First-principles data

formula	space group	system	method	remark	net magnetization [μB/atom]	experimental value
Mn6ScGe6	P6/mmm	-	GGA-PBEsol	-	0.9	-
CrCs2S2	Ibam	-	DFT-LDA	-	0.8	-
Al2DyLaO6	R32	-	HSE06 hybrid DFT	-	0.5	-
CoFe	R-3m	-	PW91	-	2.1	CoFe (CsCl type (B2), Pm-3m): saturation moment per atom = 2.35 μB (atomically ordered)
PtMoS3Se	Pm	-	r2SCAN meta-GGA	-	0.0	-
Cr5P4I4	P3m1	+1% (0001) biaxial strain	GGA-PBEsol	-	1.0	-
VCsBr3	P6_3/mmc	-	GGA-PBE	not the ground state	0.6	-
WVO5	Pmn2_1	-	GGA-PBEsol	-	0.1	-
WCrN2	P-6m2	-	GGA-PBE	doubtful	0.4	-
RhPt2Ni	P3m1	on the lattice of RhCo2Ni	GGA-PBE	-	0.3	-
SnV3Ge4	P-43m	-	r2SCAN meta-GGA	-	0.4	-
VNi3Mg3O8	C2/m	-	r2SCAN meta-GGA	-	0.5	-
Os2EuC2	Fddd	-	PBE+U	-	1.4	-
Al7CrBi4O18	P2	-	PBE+U	-	0.1	-
CoFeB2	Pmn2_1	-	DFT-LDA	-	0.3	-
Rb4MnGe2O7	P-1	-	PBE+U	-	0.4	-
Al2RhCo	P4/mmm	with the lattice vectors of RuRhAl2	GGA-PBEsol	-	0.0	-
NiCo3Fe4	P4/mmm	-	GGA-PBE	-	2.1	-
L12 PtFe3	Pm-3m	-	GGA-PBE	-	2.1	saturation moment per atom = 2.15 μB
Ge2WCrTe6	-	ultrathin sheet	rSCAN	-	0.6	-
FeRuBi2O6	R3	+1% (0001) biaxial strain	r2SCAN meta-GGA	-	0.5	-
Sr2HfRuO6	C2/m	-	r2SCAN meta-GGA	-	0.2	-
CrVSr2O5	Ima2	-	PBE+U	-	0.6	-
AgCo3Mn4O12	R-3	-	PBE+U	-	1.0	-
Co	Fm-3m	-	GGA-PBEsol	-	1.6	saturation moment per atom = 1.7 μB (close-packed cubic)
Ti2Co2O7	Fdd2	-	PBE+U	-	0.0	-
TiCrCN	Cm	+1.2% (001) biaxial strain	SCAN	-	0.0	-
Ni9LaMg2	R-3m	-	GGA-PBEsol	doubtful	0.1	-
Rb2OsCl3Br3	Fmm2	-	r2SCAN meta-GGA	-	0.2	-
Ga2CoTa3C	Fd-3m	-	GGA-PBE	-	0.0	-
Fe3Pt2Co3	P-4m2	-	GGA-PBE	-	1.8	-
IrSrBa2O6	Fm-3m	-3% uniaxial deformation along [001]	GGA-PBE	not the ground state	0.2	-